Simulation summary

Within G0W0@PBEsol, Ni2B in I4/mcm (start: PBEsol) is found to have a PBEsol+G0W0 quasiparticle lifetime of electrons 2 eV above the Fermi level of 5.7 fs, an inelastic mean free path λ for electrons at 2 eV from one-shot GW with a PBEsol starting point of 3.2 nm, a τ_h at 2 eV (G₀W₀, PBEsol starting point) of 2.0 fs, a hole λ_inel (2 eV, G₀W₀ on PBEsol) of 0.3 nm and an inelastic mean free path λ for electrons at 5 eV from one-shot GW with a PBEsol starting point of 1.3 nm. Within DFT (r2SCAN), the cadmium manganese tin oxide Cd2MnSnO6 in R3 is found to have a lowest optical phonon frequency at Γ of 111 cm⁻¹. the (001) Cu2GeHgSe2Te2 surface in C2 was studied in DFT (r2SCAN), where its surface energy equals 0.3 J m-2. Within DFT (r2SCAN), ScPd intermetallic in Fm-3m is found to have a volume of 20 Å3/atom. Measurements on ScPd (Pm-3m) find a volume of 17.69 Å³/atom (diffraction).